According to DFT-PBEsol, Y₃Pt₂Ga₉ (Immm) (ε_biax = +1% in the (100) plane, all other strains zero) has a density of states within about 0.4 eV of the Fermi level of 0.338 states/eV per atom.

According to DFT-PBEsol, Y₂TaNbO₈ (C2) has a lowest optical phonon at the zone centre (negative if imaginary) of 124.2 cm⁻¹.

According to DFT-PBE, SnSiO4 (Cmmm) (+0.8% biaxial strain in the (001) plane) has a calculated band gap of 1.67 eV.

At the PET-OMat-S (machine-learned potential) level, NaNCO (R3m) (+1.6% uniaxial deformation along [0001]) shows an energy relative to the unstrained cell of 0.889 meV/atom and a uniaxial stress, positive in tension of 1.197 GPa.

According to DFT-PBEsol, ZrSn₃S₈ (R-3m) (ε_biax = +1.5% in the (0001) plane, all other strains zero) has a hole mass (harmonic mean over directions) of 1.027 m_e.

According to rev-vdW-DF2, SnO (Pmn2₁) has a density of 5.873 g/cm³, a mean distance to the nearest neighbour of 2.149 Å, a lattice constant a of 3.365 Å, a lattice constant b of 5.863 Å, a lattice constant c of 3.861 Å and a shortest distance from Sn to another atom of 2.149 Å. In the lab, SnO (tetragonal, P4/nmm) shows a density of 6.446 g/cm³.

At the rev-vdW-DF2 level, Mo₃VS₇Se (P3m1) shows a calculated band gap of 0.00 eV.

According to PBE+D3(BJ), HfZrBr₃Cl₃ (P31m) (under an applied pressure of 2 GPa) has a lattice constant a of 6.300 Å, a lattice constant c of 5.999 Å, a density of 4.959 g/cm³, a mean distance to the nearest neighbour of 2.563 Å, a shortest distance from Hf to its first shell of neighbours of 2.506 Å and a longest distance from Hf to its first shell of neighbours of 3.042 Å.

At the DFT-PBE level, Ba₄Hf₂ZrTiO₁₂ (I4mm) (-0.5% uniaxial deformation along [100]) shows a volume of 14.5 Å³/atom.

At the DFT-PBE level, NbTiIr₄ (F-43m) (remark: doubtful: it includes the strain energy of another functional's geometry) shows a formation energy of -0.28 eV/atom.

According to DFT-PBE, In₂GaSc₃N₆ (Cm) has an electron effective mass of 0.28 m_e.

At the PBEsol+SOC level, rhombohedral Sb (under uniaxial strain of +1% in the [11-20] direction, other dimensions fixed) (remark: doubtful) shows a density of states within about 0.2 eV of the Fermi level of 0.079 states/eV per atom.

According to DFT-PBE, LaPd₃Se₄ (Pm-3n) (biaxial ε∥ = -0.75%, (110) plane) has a density of 7.152 g/cm³, a mean distance to the nearest neighbour of 2.582 Å, a shortest distance from Se to its first shell of neighbours of 2.512 Å, a longest distance from Se to its first shell of neighbours of 2.517 Å and a strain normal to the (110) plane of 0.895 %.

At the DFT-PBE level, MnCo₃ (C2/m) (remark: doubtful) shows a magnetic moment of 1.49 μB/atom. In the lab, Co0.75Mn0.25 (alloy, Fm-3m) shows a saturation moment per atom of 0.5 μB (magnetisation).

At the B3LYP level, cubic ZnSe shows a calculated smallest direct gap of 2.533 eV. Experiment gives it a band gap of 2.71 eV (direct).

According to DFT-r2SCAN, SnSeS (P3m1) has a hole mass (harmonic mean over directions) of 0.934 m_e.

At the WC level, W₂RuFe₃ (Ama2) (remark: doubtful: it includes the strain energy of another functional's geometry) shows a formation energy of 0.02 eV/atom.

According to DFT-PBE, Cr₂FeSi₂P₁₀ (P2₁/c) has a largest spin moment on one atom of 1.740 μB.

At the optB88-vdW level, InGaPSb (Pmm2) shows a calculated band gap of 0.00 eV.

At the DFT-HSE06 level, a sheet of CaCl2 (+1.2% biaxial strain in its plane) shows a calculated band gap of 7.30 eV.

According to DFT-PBE, BaSrHfNbO₆ (F-43m) (remark: doubtful: it includes the strain energy of another functional's geometry) has a formation energy of -3.03 eV/atom.

At the DFT (LDA) level, Ga₅AlAsSb₅ (Pmm2) shows a calculated smallest direct gap of 0.174 eV.

At the LAK level, GdCo5 (P6/mmm) shows a density of states within about 0.2 eV of the Fermi level of 1.156 states/eV per atom, a spin polarisation near the Fermi level of -69.34 % and a largest spin moment on one atom of 6.512 μB.

According to PET-OMAD-S (machine-learned potential), Hf₂VCN₂ (Imm2) (biaxial ε∥ = -1.5%, (010) plane) (remark: not the ground state) has a volume of 10.5 Å³/atom.

According to HSE06@PBE, HfSiO₄ (Cmmm) (applied [010]–[100] shear of +1.5%) has a calculated band gap of 3.78 eV. When unstrained HfSiO4 (amorphous) is measured, the band gap is 6.0 eV.

At the DFT-PBE level, NaAu2 (Fd-3m) (-1% biaxial strain in the (001) plane) (remark: without LO-TO splitting) shows a highest zone-center phonon of 194 cm-1.

At the DFT (LDA) level, Cu₂HgSiTe₄ (Ama2) shows a bulk modulus of 59 GPa.

At the DFT-PBE level, CaRu2ZrO6 (R32) shows a formation energy of -1.88 eV/atom.

According to DFT (LDA), MoO3 (Cmcm) has a volume of 11.9 Å³/atom. Experiment gives MoO3 (Pnma) a volume of 12.69 Å³/atom (diffraction).

At the HSE06@PBE level, Cs₅AgTe₃ (P-62m) shows a calculated band gap of 1.75 eV.

According to DFT-PBE, LaSnRuTiO₆ (F-43m) has a volume of 12.4 Å³/atom.

According to HSE06@PBE, a sheet of AgBiCl4 (on the lattice of NaBiCl4) has a calculated band gap of 3.06 eV.